Computed values

white tin (tin)
functional: PET-OMat-S (machine-learned potential)
volume: 28.5 Å³ per atom
experiment: volume 27.06 Å³/atom (298 K, diffraction)

Ag₂S₄SiSr (I222)
functional: DFT (PBEsol)
mean electron mass: 0.26 electron masses

spinel magnesium orthosilicate, under uniaxial strain of -1.5% in the [111] direction
functional: HSE06+BSE
binding energy of the lowest direct exciton: 0.626 eV
refractive index at 589 nm with excitons: 1.741
experiment: unstrained Mg2SiO4 (forsterite): refractive index 1.67 (at 589 nm, single value for birefringent crystal)

SrScF5 (P-1)
functional: PET-MAD-S 1.6 (machine-learned potential)
remark: without LO-TO splitting
top optical phonon: 512 cm⁻¹

Ta2VIr3Rh3Zn3 (Imm2)
functional: vdW-DF2
calculated band gap: 0.00 eV

rock salt cadmium sulfide, under uniaxial strain of +1% in the [111] direction
functional: MACE-MPA-0 (machine-learned potential)
energy relative to the unstrained cell: 0.513 meV/atom
uniaxial stress, positive in tension: 0.794 GPa

Al₃Co (P6₃/mmc)
functional: r2SCAN+rVV10
energy of formation: -0.37 eV per atom
experiment: Al3Co (phase not stated): formation enthalpy -36.4 kcal/mol (298 K)

Au₂Cs₃P₂Rb (Pm), biaxially strained by +3% in the (001) plane, cell otherwise fixed
functional: r2SCAN0
calculated smallest direct gap: 2.264 eV

magnesium metasilicate (P2₁/m)
functional: DFT-LDA
mean electron mass: 0.45 electron masses

Ag₈NbV (Cmmm)
functional: r2SCAN meta-GGA
energy of formation: 0.17 eV per atom

ruthenium diselenide (C2/m), sheared by +3.6% between the [001] and [010] axes
functional: r2SCAN+D3(BJ)
remark: without LO-TO splitting
top optical phonon: 326 cm⁻¹

Au₂RhTa (P4/mmm)
functional: r2SCAN meta-GGA
density of states within about 0.2 eV of the Fermi level: 1.138 states/eV per atom
mean Fermi velocity: 2.733 10⁵ m/s

3R-tungsten disulfide, +1.5% biaxial strain parallel to (0001)
functional: r2SCAN+D3(BJ)
strain normal to the (0001) plane: -0.758 %

Cl₂KN₄Na₃ (Cm)
functional: HSE06 hybrid DFT
volume: 19.0 Å³ per atom

silver tungsten sulfide (I-42m)
functional: DFT-LDA
volume: 22.3 Å³ per atom

BeCd₂Hg₂Te₅ (P1)
functional: mBEEF
mean electron mass: 0.07 electron masses

BrClH₂O₂Pb₂ (P3m1)
functional: DSH
calculated band gap: 4.91 eV

LiNbS₃ (R3c)
functional: MACE-MPA-0 (machine-learned potential)
remark: doubtful: the cell is unstable against strain in DFT
elastic constant C11: 52.14 GPa
elastic constant C12: 35.97 GPa
elastic constant C13: 23.76 GPa
elastic constant C33: 80.62 GPa
elastic constant C44: -15.25 GPa

F₆GaInKNa (F-43m), sheared by +3% between the [001] and [110] axes
functional: PET-OMat-S+D3(BJ) (machine-learned potential)
remark: without LO-TO splitting
top optical phonon: 512 cm⁻¹

palladium diantimonide (Pnnm)
functional: vdW-DF3-opt2
volume: 24.1 Å³ per atom
experiment: PdSb2 (Pa-3): volume 22.51 Å³/atom (diffraction)

Ge₂Si (P-62m)
functional: optB86b-vdW
remark: doubtful: it includes the strain energy of another functional's geometry
energy of formation: 0.40 eV per atom

Bi₂Ca₄O (I4/mmm), sheared by +2.25% between the [001] and [110] axes
functional: r2SCAN meta-GGA
energy relative to the unstrained cell: 1.193 meV/atom
shear stress: 0.643 GPa

Ge₃Ti₂Zn (Amm2), +1% biaxial strain parallel to (100)
functional: DFT (PBEsol)
volume: 15.5 Å³ per atom

Ti3Mo (Amm2)
functional: PET-OMat-S (machine-learned potential)
remark: without LO-TO splitting
top optical phonon: 211 cm⁻¹